First-principles data

- (11-20) KScO2 surface in P6_3/mmc, 6.4 Å thin film: HSE06 calculated band-gap energy 3.7 eV
- Sr4NbSb3O14 in Cm: LDA calculated band-gap energy 0.7 eV
- (100) ordered Hf0.5Ti0.5Ni surface in P2_1/m, 4.7 Å thin film: HSE06 calculated band-gap energy 0.0 eV
- ordered WSe0.5Te1.5 in Cm, 2D form, number of layers: 4: HSEsol calculated band-gap energy 0.8 eV
- NpAsTe in P4/nmm: PBEsol calculated band-gap energy 0.0 eV
- M-YTaO4 in C2/c, (110) surface, 9.5 Å film: HSE06 calculated band-gap energy 5.2 eV; vs measured: bulk YTaO4 (C2/c): band gap 5.0 eV (transmittance)
- (100) Au8In surface in C2/m, 12.9 Å thin film: HSE06 calculated band-gap energy 0.0 eV
- SrPd2InSn in P4/nmm: vdW-DF-C09 calculated band-gap energy 0.0 eV
- (110) Ca2PdIn surface in P4/mmm, 5.0 Å thin film: LDA calculated band-gap energy 0.0 eV
- Mo2Re2S5Te3 in Pm: HSE06+D3(BJ) calculated band-gap energy 0.0 eV
- Nb2PtAl3 in P6_3/mmc: r2SCAN calculated band-gap energy 0.0 eV
- YSc2Al2N5 in C2/m: LDA calculated band-gap energy 0.7 eV
- Al2SbP in P-4m2: GW (G0W0@r²SCAN) calculated band-gap energy 1.5 eV
- (010) beta-UCdO4 surface, 10.6 Å thin film: HSE06 calculated band-gap energy 3.8 eV
- Hf3Zr6Ti3Fe2Se4 in P31m: AM05 calculated band-gap energy 0.0 eV
- (110) AuO surface in I4_1/a, 12.0 Å thin film: MS0 calculated band-gap energy 0.0 eV
- Hf4SnS10 in C2/m, 2D form, number of layers: 2: HSE06+D3 calculated band-gap energy 1.9 eV
- Sr4Ca3 in I4/mmm: HSE06 calculated band-gap energy 0.0 eV
- (001) Ag2PO4 surface in Fddd, 14.8 Å thin film: HSE06 calculated band-gap energy 0.0 eV
- Zn3In, thin (001)-oriented layer, ~8 Å thick, outermost In replaced by Pb: HSE12s calculated band-gap energy 0.0 eV
- ordered Mg0.5Cd0.5S0.75Te0.25 in P3m1: HSE06 calculated band-gap energy 1.1 eV
- (010) Sr3Au4Al2 surface in C2/m, 6.9 Å thin film: HISS calculated band-gap energy 0.0 eV
- (100) RuNbO4 surface in P-42_1m, 7.2 Å thin film: r²SCAN+D3(BJ) calculated band-gap energy 0.0 eV
- PtNi3Cu2Al4 in P3m1: HSE06 calculated band-gap energy 0.0 eV
- Rb4Cd2PbSn in Amm2: vdW-DF-cx calculated band-gap energy 0.2 eV
- (100) V7Mo2 surface in C2/m, 9.0 Å thin film: HISS calculated band-gap energy 0.0 eV
- PtCoGe in P3m1: HSE06 calculated band-gap energy 0.0 eV
- (11-20) Ti4AuInC2 surface in P-6m2, 7.7 Å thin film: WC calculated band-gap energy 0.0 eV
- (001) ZrBi surface in P4/nmm, 18.8 Å thin film: SG4 calculated band-gap energy 0.0 eV
- Ag2AlBS4 in C2: HSE06 calculated band-gap energy 3.2 eV
- (100) UBiTe surface in P4/nmm, 8.7 Å thin film: HSE06 calculated band-gap energy 0.0 eV
- ScSbS3 in P2_1/m: HSE06+D3(BJ) calculated band-gap energy 1.3 eV